Calculated properties

MgBe2SeS2 [Cc], -1.2% uniaxial strain along [001]
functional: PBE0-1/3+SOC
calculated VBM–CBM gap: 4.87 eV

MoAl [P4/mmm]
functional: AM05
calculated VBM–CBM gap: 0.00 eV

AuN2Ti3 [P63/mmc]
functional: r²SCAN
calculated VBM–CBM gap: 0.00 eV

LaRh2Zn4 [I4/mmm]
functional: HSE
calculated VBM–CBM gap: 0.00 eV

Ba2HfO4 [I4/mmm]
functional: HSE
calculated VBM–CBM gap: 4.88 eV

AsAuNaRb [Ama2]
functional: r2SCAN+D4
calculated VBM–CBM gap: 1.23 eV

FePdPtTa [I-4m2], +2% (001) biaxial strain, out-of-plane dimension fixed
functional: r²SCAN
calculated VBM–CBM gap: 0.00 eV

ordered CdSe0.6Te0.4 [Imm2], (010) biaxial strain, ε = +0.8%
functional: DD-r2SCANH+SOC
calculated VBM–CBM gap: 1.42 eV
expt.: CdSe0.6Te0.4 (hexagonal, P63mc): band gap = 1.55 eV (film, optical absorption)